Calculated properties

Ba3MnNbO7 [#41] by PBE+U → magnetization M 0.3 μB per atom
Hf3Zr2TiN6 [#8], +0.5% uniaxial strain along [100] by PBE → a-axis lattice constant 14.03 Å, unit cell dimension b 3.188 Å, cell length c 6.381 Å, volumetric mass density 10.16 g cm⁻³, average nearest-neighbor distance 2.227 Å, shortest Ti nearest-neighbour distance 2.198 Å
CaGaAlTe4 [I222] by LDA (remark: doubtful: it includes the strain energy of another functional's geometry) → enthalpy of formation -0.7 eV/atom
ordered Hf0.2Ti0.8Se2 [#164], +2.4% biaxial strain in the (0001) plane, other dimensions held by SCAN → N(E) within ~0.4 eV of EF 0.211 states/eV per atom
NaO [P-62m] by PBE → electron effective mass m* 0.74 mₑ
Cd5ZnS3Se3 [#156] by MACE-MPA-0 (machine-learned potential) → V/N 27 Å³ per atom
NiAs-type PtSn [#194] by WC → DOS at EF 0.388 states/eV per atom, average band velocity magnitude at EF 9.397 10⁵ m/s
ordered Si0.5Ge0.5 [#194] by MACE-MPA-0 (machine-learned potential) → V/N 18 Å³ per atom
In2GaAlO6 [P-6m2] by PBEsol+D3(BJ) → calculated smallest direct gap 1.836 eV
K2P4S7 [#15] by PET-OMAD-S (machine-learned potential) → G_Hill 7.77 GPa, polycrystalline Young's modulus (Hill) 19.43 GPa, Poisson's ratio (Hill) 0.250, polycrystalline P-wave velocity 3.204 km/s, S-wave velocity of the polycrystalline material 1.851 km/s, ΘD (elastic) 212.0 K
Ta6Cr7 [#166] by LDA → N(E) within ~0.4 eV of EF 0.912 states/eV per atom
nitratine (NaNO3), -3% biaxial strain in the (0001) plane, other dimensions held by PBE (remark: without LO-TO splitting) → highest-frequency Γ mode without LO–TO splitting 1383 cm⁻¹; vs experiment: NaNO3 (R-3c): highest zone-centre phonon = 1384 cm⁻¹ (powder, film, micro-Raman)
NiPt [#221] by PET-OMat-S (machine-learned potential) → enthalpy of formation 0.0 eV/atom; vs experiment: NiPt (P4/mmm): formation enthalpy = -19 kJ/mol (298 K, calorimetry)
Pb2Cd2S3Se [P3m1] by PET-OMat-S (machine-learned potential) → enthalpy of formation -0.5 eV/atom
NaLiHg [#187], on the lattice of NaAuHg by RPBE → softest optical mode frequency at q = 0 (negative if unstable) -52.08 cm⁻¹
ScZrCo4 [F-43m] by SevenNet-0 (machine-learned potential) → enthalpy of formation -0.3 eV/atom
fluorite CdF2 [#225], -3% uniaxial strain along [110] by PET-OMat-S (machine-learned potential) → strain-induced change in total energy 2.110 meV atom⁻¹, stress along the uniaxial loading direction (positive for tension) -1.757 GPa
GeSi3O8 [Fmm2], at 3 GPa by PBEsol → V/N 18 Å³ per atom
Nd2CuO4 [#139], -0.75% biaxial strain in the (001) plane by r2SCAN → magnetization M 0.8 μB per atom
HfZr2TiO8 [Pm], -0.5% biaxial strain in the (010) plane by PBE → a-axis lattice constant 5.380 Å, unit cell dimension b 3.467 Å, cell length c 7.593 Å, volumetric mass density 6.490 g cm⁻³, average nearest-neighbor distance 2.030 Å, shortest Zr nearest-neighbour distance 2.063 Å
Mg2SnGeO6 [#146] by vdW-DF-cx → directional harmonic mean hole mass ⟨1/mh*⟩⁻¹ 1.964 mₑ
LaSbO3 [#11] by MACE-MPA-0 (machine-learned potential) → enthalpy of formation -2.6 eV/atom
Lu6ZnSnC2 [P4/mmm] by PET-MAD-S 1.6 (machine-learned potential) → softest optical mode frequency at q = 0 (negative if unstable) 61.67 cm⁻¹
PbTiO3 [#221], on the lattice of PbZrO3 by PBE (remark: doubtful) → directional harmonic mean hole mass ⟨1/mh*⟩⁻¹ 1.792 mₑ